Calculated properties

TaZr₂ (Cmmm) / GGA-PBEsol / average volume per atom 20 A^3/atom
In5PAs2Sb2 (Imm2) / PET-OMat-S (machine-learned potential) / average volume per atom 32 A^3/atom
CaNi₃ZnAl (P2/m) / MACE-MPA-0 (machine-learned potential) / average volume per atom 15 A^3/atom
BaMgAl (I4/mmm) / PET-OMAD-S (machine-learned potential) / average volume per atom 31 A^3/atom
Ca₂MgNi₂ (Immm) / HSE06 / average volume per atom 21 A^3/atom
ordered Si₀.₅Sn₀.₅ (Cm) / GGA-PBEsol / average volume per atom 27 A^3/atom
ZrVI₆ (P3̄1m), at p = 2 GPa / rVV10 (remark: not the ground state) / average volume per atom 34 A^3/atom
alpha-Bi2SeO5 (Aem2) / HSE06+D3(BJ) / average volume per atom 16 A^3/atom; vs measured: volume = 15.91 Å³/atom (293 K, diffraction)
MgVGe (P4/nmm), at 6 GPa / r²SCAN / average volume per atom 16 A^3/atom
ilmenite LiNbO₃, (112̄0) biaxial strain, ε = +2% / optB88-vdW / average volume per atom 12 A^3/atom; vs measured: unstrained LiNbO3 (R-3): volume = 11.26 Å³/atom (diffraction)
Ba3Ca2SnS6 (C2) / r2SCAN+rVV10+SOC / average volume per atom 28 A^3/atom
ZnAlAsS (R3m), (101̄0) biaxial strain, ε = +2% / r²SCAN / average volume per atom 22 A^3/atom